Computed values

formula & space group & system & theory & remark & result & lab value \\
\hline
(100) ordered Zr0.5Ti0.5O2 surface & #4 & 9.9 Å thick film & PBEsol & doubtful: it includes the strain energy of another functional's geometry & γ_surf 1.28 J/m² & - \\
(100) α-cristobalite GeO2 surface & #92 & 5.0 Å thick film & PET-MAD-S 1.6+D3(BJ) (machine-learned potential) & - & γ_surf 0.70 J/m² & - \\
ScGe2SbSe5 & P3m1 & sheet, 1 layer & HSE06 & doubtful & ionization potential 5.10 eV & - \\
stishovite (SiO2) & #136 & N_O defect, biaxial ε∥ = +1% on (001), 6.25% N & HSEsol & - & theoretical widest gap in the density of states around EF 4.274 eV; theoretical energy separation between the highest filled and lowest empty states 2.692 eV; total spin magnetic moment of the cell 1 μ_B; largest local spin magnetic moment μ_spin 0.598 μ_B & undoped SiO2 (P42/mnm): optical gap = 8.75 eV (single crystal, 290 K, optical absorption threshold) \\